First-principles data

With LDA, we obtain for the neutral Zn vacancy (V_Zn) in intermetallic AgCu3Zn4 in P4/mmm (32-atom cell, chemical potentials of the pure elements) (remark: doubtful: it includes the strain energy of another functional's geometry) a defect formation enthalpy ΔHf of 1.9 eV.
Calculations on the (100) surface of CaAg2Ga2 in P4/nmm (8.6 Å film) with HSE06 yield a work function Φ of 3.8 eV.
With r²SCAN+D3(BJ)-ATM, we obtain for substitutional Si on the Ge site (Si_Ge) (next to 1 Ge, 3 Pd and 5 Zr) in zirconium palladium germanide Zr2PdGe2 in C2/m (1 in every 12 substituted) a density of states within about 0.4 eV of the Fermi energy of 0.442 states/eV per atom.
Calculations on Sc3Pd2In3 in P-62m with PET-MAD-S 1.6 (machine-learned potential) yield a bulk elastic modulus of 78 GPa.
Calculations on Ru4Ir5 in I4/mmm with PBEsol yield a single-crystal elastic constant C33 of 621.8 GPa, a single-crystal elastic constant C44 of 297.3 GPa, a Poisson's ratio (Voigt–Reuss–Hill average) of 0.227, a longitudinal acoustic velocity (polycrystalline average) of 6.178 km s⁻¹, a vt (polycrystal) of 3.670 km s⁻¹ and an elastic Debye temperature θD of 505.4 K.
Calculations on Mg2HgZnS4 in R3m with PET-OMat-S (machine-learned potential) yield a single-crystal elastic constant C44 of 17.83 GPa and a Poisson's ratio (Voigt–Reuss–Hill average) of 0.337.
With HSE06, we obtain for substitutional Au on the Mg site (Au_Mg) in double perovskite MoMgBa2O6 (1 in every 4 substituted) (remark: doubtful) a calculated largest eigenvalue gap in the neighborhood of the Fermi level of 0.772 eV, a total magnetic moment per cell of 0.250 μ_B and a maximum atom-resolved spin moment of 0.126 μ_B. Experimentally, undoped MoMgBa2O6 (Fm-3m) has a band gap of 2.7 eV (powder, diffuse reflectance).
Calculations on a neutral Sn-on-Sb antisite in Pd2Sn4Sb in R-3m (28-atom cell, from the pure elements) with LDA (remark: doubtful: it includes the strain energy of another functional's geometry) yield a defect formation enthalpy ΔHf of -0.1 eV.
With SevenNet-l3i5 (machine-learned potential), we obtain for LaRhSn2 in Cmcm an E_f of -0.8 eV atom⁻¹.
Calculations on a two-dimensional structure of tungsten tin sulfide W4SnS10 in Cm (1 ML) with r²SCAN+D3(BJ) yield an ionization potential (IP) of 5.7 eV.
Calculations on the neutral Te vacancy (V_Te) (site 2 of 6) in cadmium mercury zinc telluride Cd3HgZn2Te6 in P1 (36-atom cell, chemical potentials of the pure elements) with PBEsol yield a defect formation enthalpy ΔHf of 1.9 eV.
With r²SCAN+SOC, we obtain for substitutional Te on the P site (Te_P) in B1 scandium monophosphide (1 in every 27 substituted) (remark: doubtful: it includes the strain energy of another functional's geometry) a substitutional energy of 0.5 eV.
Calculations on the CdSiN2(010) surface in Pna21 (6.7-Å-thick slab) with r²SCAN yield a specific surface energy of 1.9 J/m2.
With r²SCAN+D3(BJ), we obtain for substitutional Bi on the Sn site (Bi_Sn) (site 2 of 2) in tantalum tin selenide TaSn4Se10 in P-3m1 (1 in every 12 substituted) a density of states within about 0.4 eV of the Fermi energy of 0.217 states/eV per atom.
With r²SCAN, we obtain for the (100) surface of thallium copper sulfide TlCu3S2 in C2/m (13.3-Å-thick slab) a specific surface energy of 0.6 J/m2.
Calculations on the (11-20) surface of niobium vanadium gallium carbide Nb3VGa2C2 in P3m1 (6.1-Å-thick slab) with r²SCAN yield a work function Φ of 3.6 eV.
With HSE06, we obtain for the gallium orthotantalate(001) surface in C2/m (12.8-Å-thick slab) an ionization potential (IP) of 7.9 eV.
Calculations on the scandium bismuth oxide ScBiO3 in P21/c with PBEsol yield an atomic volume of 14 Å3/atom. As measured, ScBiO3 (C2) has a volume of 13.73 Å³/atom (diffraction).
Calculations on intermetallic Ti5In in P-62m with PBEsol yield a lowest optical-branch frequency at the BZ center (negative for an imaginary mode) of 116.8 cm-1.
With HISS+SOC, we obtain for the (001) surface of iridium indium oxide IrInO4 in P2/c (7.9-Å-thick slab) (remark: doubtful) a calculated minimum direct band gap of 1.649 eV.
With HSE06+D3(BJ), we obtain for a sheet of 3R-WS2 in R3m (1 layer) a calculated band gap of 2.3 eV. In experiments on WS2 (R3m), the optical gap is 2.02 eV (film, 1 layer, photoluminescence band centre).
With PBEsol+DMFT, we obtain for the intermetallic RhCo2Ni2Al5(101) surface in P4/mmm (5.6-Å-thick slab) a maximum long-time d-shell magnetic moment in the paramagnetic phase of 1.262 μ_B, a largest equal-time local magnetic moment of any d shell of 1.703 μ_B and a mass enhancement m*/m of 2.873.
Calculations on Te substituting for S (site 2 of 3) in monoclinic Ga2S3 in Cc (1 in 18) with r²SCAN yield an a of 11.35 Å, a lattice constant b of 6.536 Å, a c of 7.064 Å, an avg. dopant–NN distance (2 neighbors) of 2.502 Å and a per-atom volume change ΔV/V0 of 2.619 %.
Calculations on a neutral Se self-interstitial (Se_i) in La3Se2S in P-3m1 (24-atom cell, chemical potentials of the pure elements) with MACE-MPA-0 (machine-learned potential) yield a defect formation enthalpy ΔHf of 0.8 eV.